sX-LDA run on zinc-blende BeS [F-43m], +2% biaxial strain in the (110) plane finished: computed minimum direct band gap = 6.127 eV, energy difference ΔE with respect to the unstrained lattice = 7.891 meV/atom, avg. in-plane stress (+ = tension) = 4.514 GPa
DD-RSH-CAM run on tetragonal MgBa2S2Cl2 [I4/mmm, tetragonal] finished: computed minimum direct band gap = 4.987 eV
DFT (PBEsol) run on zircon lutetium orthovanadate, (001) in-plane biaxial strain of +2.4% finished: computed minimum direct band gap = 2.954 eV; vs experiment: LuVO4 (I41/amd): optical gap = 3.76 eV (at an unstated temperature, by optical absorption, on a single crystal)
DFT (r2SCAN) run on orthorhombic ordered Sn0.75Si0.25O2 [Cmmm, orthorhombic] (remark: doubtful: two programs disagree under PBEsol) finished: computed minimum direct band gap = 2.070 eV
hybrid DFT (HSE06) run on cubic GaPdZrLi [F-43m, cubic] finished: computed minimum direct band gap = 1.636 eV
sX-LDA run on rhombohedral VGa3O7 [R3m, rhombohedral], (11-20) in-plane biaxial strain of +2% finished: computed minimum direct band gap = 4.948 eV
hybrid DFT (HSE06) run on LiIn2PS2 [I-4m2] finished: computed minimum direct band gap = 2.174 eV
DSH run on 1T-HfS2 [P-3m1], +2% uniaxial strain along [1-100] finished: computed minimum direct band gap = 2.769 eV
DFT-LDA run on Ga7AlS8 [P3m1], +0.5% uniaxial strain along [11-20] finished: computed minimum direct band gap = 1.519 eV
DFT-LDA run on trigonal Sn3TiC4 [P3m1, trigonal] finished: computed minimum direct band gap = 1.616 eV
DFT (r2SCAN) run on orthorhombic B2NP [Pmn21, orthorhombic], +5.4% shear deformation between [100] and [010] finished: computed minimum direct band gap = 0.950 eV
DD-RSH-CAM run on Zn2GeSiN4 [I-42m], -3% uniaxial strain along [001] finished: computed minimum direct band gap = 3.859 eV
r2SCAN0 run on rhombohedral ordered Mg0.4Cd0.6S0.2Se0.8 [R3m, rhombohedral] finished: computed minimum direct band gap = 2.973 eV
B1WC run on rhombohedral BiLi2NaBr6 [R-3, rhombohedral] finished: computed minimum direct band gap = 4.449 eV
evGW@r2SCAN run on rhombohedral ordered GaTe0.5Se0.5 [R3m, rhombohedral] finished: computed minimum direct band gap = 1.552 eV; vs experiment: GaTe0.5Se0.5 (alloy, monoclinic, C2/m): band gap = 1.8 eV (nanostructure, photoluminescence)
hybrid DFT (HSE06) run on tetragonal CdRb3H5 [I4/mcm, tetragonal], lattice parameters set to Cs3CdH5 values finished: computed minimum direct band gap = 4.255 eV
GW (G0W0@PBEsol) run on delafossite copper indium oxide [R-3m, rhombohedral], uniaxial strain ∥ [0001]: +1%, transverse dimensions constant finished: computed minimum direct band gap = 1.832 eV
QSGW run on tetragonal Bi2Mg2Sr [I4/mmm, tetragonal], (001) in-plane biaxial strain of +1% finished: computed minimum direct band gap = 0.551 eV
DD-PBE0 run on orthorhombic BaMoO4 (barium molybdate) [Cmcm, orthorhombic] finished: computed minimum direct band gap = 6.858 eV; vs experiment: BaMoO4 (scheelite, I41/a): optical gap = 4.3 eV (powder, solid-state synthesis at 900 C, crystallite size 154 nm, UV-Vis absorption)
revPBE0 run on AuInS2 [P-4m2] finished: computed minimum direct band gap = 0.958 eV
DFT (r2SCAN) run on HfSnO4 [P21/m] finished: computed minimum direct band gap = 3.486 eV
TASK run on rhombohedral ordered In0.6Al0.4P0.6Sb0.4 [R3m, rhombohedral] finished: computed minimum direct band gap = 0.466 eV
hybrid DFT (HSE06) run on rhombohedral SnLa2SrO6 [R3, rhombohedral] finished: computed minimum direct band gap = 5.444 eV
LDA (VWN) run on trigonal Rb2CsAt3 [P-3m1, trigonal], (0001) in-plane biaxial strain of +0.5% finished: computed minimum direct band gap = 2.747 eV